Computed values

According to PBE, rhombohedral gallium monophosphide (GaP) (R-3m) has an elastic constant C33 of 174.8 GPa, an elastic constant C44 of 44.26 GPa, a Poisson's ratio (Hill average) of 0.209, a Vickers hardness (empirical estimate) of 7.539 GPa, a longitudinal speed of sound in a polycrystal of 5.840 km/s and a transverse speed of sound in a polycrystal of 3.543 km/s. Experiment gives GaP (F-43m) a Poisson's ratio of 0.31 (single crystal), a longitudinal speed of sound of 6.32 km/s (298 K) and a transverse speed of sound of 3.75 km/s. Experiment gives GaP (zincblende, F-43m) a Vickers hardness of 960 kgf/mm² (single crystal, microhardness, square-based pyramid).
At the revPBE+D3(BJ) level, an isolated sheet of boron monophosphide (BP) shows an ionization potential of 5.13 eV.
At the MACE-MPA-0+D3(BJ) (machine-learned potential) level, orthorhombic diantimony triselenide (Sb2Se3) (Pnma) shows an energy of formation of -0.29 eV per atom. Experimentally, it has a formation enthalpy of -30.5 kcal/mol (298 K, high-temperature calorimetry).
According to PBEsol+SOC, B2 IrLu (Pm-3m) (biaxial ε∥ = +0.5%, (001) plane) (remark: doubtful) has a density of states within about 0.2 eV of the Fermi level of 0.199 states/eV per atom and a mean Fermi velocity of 2.248 10⁵ m/s.
According to PBE, rhombohedral FeLaCa2O6 (R-3) (biaxial ε∥ = -3.6%, (0001) plane) has a lattice constant a of 5.658 Å, a lattice constant c of 13.98 Å, a density of 4.766 g/cm³, a mean distance to the nearest neighbour of 1.994 Å, a shortest distance from Fe to its first shell of neighbours of 1.864 Å and a longest distance from Fe to its first shell of neighbours of 1.864 Å.
At the PET-OMat-S (machine-learned potential) level, VFeO3 (R3) shows a bulk modulus of 181 GPa.
According to PET-MAD-S 1.6 (machine-learned potential), trigonal ordered Si0.5Ge0.5 (P3m1) (at 4 gigapascals) has a volume of 20.5 Å³ per atom.
According to PBEsol, rhombohedral ordered Ga0.5Al0.5N (R-3m) (at 12 gigapascals) has a volume of 8.5 Å³ per atom.
At the LDA level, hexagonal NbTa2HfN4 (P-6m2) (ordered P-6m2 structure with 20% unlike-atom pairs) (remark: doubtful: it includes the strain energy of another functional's geometry) shows an energy relative to the P3m1 order with 20% unlike pairs of 3.686 meV/atom.
At the SevenNet-l3i5 (machine-learned potential) level, tetragonal cadmium metatantalate (CdTa2O6) (P42/mnm) (remark: without LO-TO splitting) shows a top optical phonon of 844 cm⁻¹.
At the PBE+D3(BJ) level, cubic calcium difluoride (CaF2) (Fm-3m) shows a calculated band gap of 7.28 eV. When CaF2 (Fm-3m) is measured, the band gap is 11.8 eV.
At the optB88-vdW level, cubic NbLi3S4 (P-43m) shows a lowest optical phonon at the zone centre (negative if imaginary) of 96.38 cm⁻¹.
According to r2SCAN, tetragonal Ga2Sc2Mg (P4/mbm) (biaxial ε∥ = +1%, (001) plane) has a volume of 20.0 Å³ per atom. In the lab, unstrained Ga2Sc2Mg (P4/mbm) shows a volume of 20.07 Å³/atom (293 K, diffraction).
According to PBEsol, orthorhombic Ni3Cs2P2I2 (Fmm2) (at 0.5 gigapascals) has a volume of 27.4 Å³ per atom.
According to LDA, rhombohedral antimony arsenide (SbAs) (R3m) (under +1.5% shear between [11-20] and [0001]) has a calculated band gap of 0.00 eV. When unstrained SbAs (R3m) is measured, the band gap is 0 eV (metallic, no gap).
According to PBEsol, monoclinic hafnium(IV) oxide (at 2.5 gigapascals) has a calculated band gap of 3.97 eV. Measurements on HfO2 (monoclinic, P21/c) at ambient pressure find a band gap of 6.0 eV (approximate).
At the LDA level, orthorhombic CdSbSnI (Pmmn) (at 0.5 gigapascals) shows a volume of 28.7 Å³ per atom.
At the PET-OMat-S (machine-learned potential) level, an isolated sheet of VW2S4Se2 shows an energy of formation of -0.78 eV per atom.
According to PBEsol, tetragonal CuLaBaBO5 (P4bm) has a density of states within about 0.4 eV of the Fermi level of 0.102 states/eV per atom.
According to PBE, rhombohedral WHfLi2O6 (R3) (-4.5% strain along [0001], no Poisson relaxation) has an energy relative to the unstrained cell of 18.62 meV/atom and a uniaxial stress, positive in tension of -11.90 GPa.
According to LAK, tetragonal niobium monoarsenide (NbAs) (I41md) (biaxial ε∥ = -2%, (001) plane) has a calculated band gap of 0.00 eV. In the lab, unstrained NbAs (I41md) shows a band gap of 0 eV (a metal, no gap).
At the LDA level, cubic PbTiO3 (Pm-3m) (remark: doubtful: it includes the strain energy of another functional's geometry) shows an energy of formation of -2.63 eV per atom. Experimentally, PbTiO3 (distorted CaTiO3 type, P4mm) has a formation enthalpy of -286.5 kcal/mol (298 K).
At the WC level, fcc nickel shows an elastic Debye temperature of 515.6 K. Experiment gives it a Debye temperature of 440 K (calorimetric).
According to PBE, tetragonal MnRbCsCl4 (I4mm) (ferromagnetic order) has a hole mass (harmonic mean over directions) of 0.659 m_e, a shear modulus (Hill average) of 8.03 GPa, a Young's modulus (Hill average) of 20.95 GPa, an elastic constant C11 of 32.36 GPa, an elastic constant C12 of 9.63 GPa and an elastic constant C13 of 11.28 GPa.